GeSi2 (space group I-4m2), +1% (001) biaxial strain / DFT-PBEsol (remark: without LO-TO splitting) / highest optical phonon frequency at Γ 471 cm⁻¹
cassiterite (SnO2), uniaxial ε_[100] = +1.5%, ε⊥ = 0 / PW91 (remark: without LO-TO splitting) / highest optical phonon frequency at Γ 705 cm⁻¹; vs experimental value: unstrained SnO2 (rutile, P42/mnm): highest zone-centre phonon 776 cm⁻¹ (single crystal, B2g, Raman)
MoFeB2 (space group Pmc21) / MACE-MPA-0 (machine-learned potential) (remark: without LO-TO splitting) / highest optical phonon frequency at Γ 721 cm⁻¹
InBSb2 (space group P3m1) / DFT-PBEsol (remark: without LO-TO splitting) / highest optical phonon frequency at Γ 512 cm⁻¹
VCo2PdSi2 (space group P21/m) / SevenNet-l3i5 (machine-learned potential) (remark: without LO-TO splitting) / highest optical phonon frequency at Γ 397 cm⁻¹
rock-salt InN / DFT-PBE (remark: without LO-TO splitting) / highest optical phonon frequency at Γ 240 cm⁻¹; vs experimental value: InN (F-43m): highest zone-centre phonon 457 cm⁻¹ (film, Raman scattering)
4H-ZnS (space group P6_3mc), -0.8% (0001) biaxial strain / DFT-PBE (remark: without LO-TO splitting) / highest optical phonon frequency at Γ 327 cm⁻¹; vs experimental value: unstrained ZnS (F-43m): highest zone-centre phonon 276.9 cm⁻¹ (inelastic neutron scattering at room temperature)
pyrite-type PtP2 (space group Pa-3) / PET-MAD-S 1.6 (machine-learned potential) (remark: without LO-TO splitting) / highest optical phonon frequency at Γ 459 cm⁻¹
AgAlSSe (space group R3m), +3% biaxial strain in the (0001) plane, other dimensions held / DFT-PBEsol (remark: without LO-TO splitting) / highest optical phonon frequency at Γ 494 cm⁻¹
ordered GeTe0.25Se0.75 (space group R3m), at 4 GPa / DFT-PBEsol (remark: without LO-TO splitting) / highest optical phonon frequency at Γ 165 cm⁻¹
cubic SrTiO3 (space group Pm-3m), +0.75% (001) biaxial strain / DFT-PBEsol (remark: without LO-TO splitting) / highest optical phonon frequency at Γ 534 cm⁻¹; vs experimental value: unstrained SrTiO3 (cubic perovskite, Pm-3m): highest zone-centre phonon 544 cm⁻¹ (single crystal, 300 K, infrared ellipsometry)
TiO2 (space group P3_221) / DFT-r2SCAN (remark: without LO-TO splitting) / highest optical phonon frequency at Γ 989 cm⁻¹; vs experimental value: TiO2 (rutile, P42/mnm): highest zone-centre phonon 826 cm⁻¹ (single crystal, B2g mode)
LiBr, two-dimensional crystal, under an in-plane biaxial strain of +0.8% / DFT-PBEsol (remark: without LO-TO splitting) / highest optical phonon frequency at Γ 327 cm⁻¹
ordered AlP0.5As0.5 (space group R3m) / DFT-PBE (remark: without LO-TO splitting) / highest optical phonon frequency at Γ 414 cm⁻¹
ordered CdS0.5Se0.5 (space group P3m1), at 1 GPa / Stillinger-Weber (force field) (remark: without LO-TO splitting) / highest optical phonon frequency at Γ 368 cm⁻¹
KNaSbNbO6 (space group F-43m), -1.5% (110) biaxial strain / DFT-PBE (remark: without LO-TO splitting) / highest optical phonon frequency at Γ 883 cm⁻¹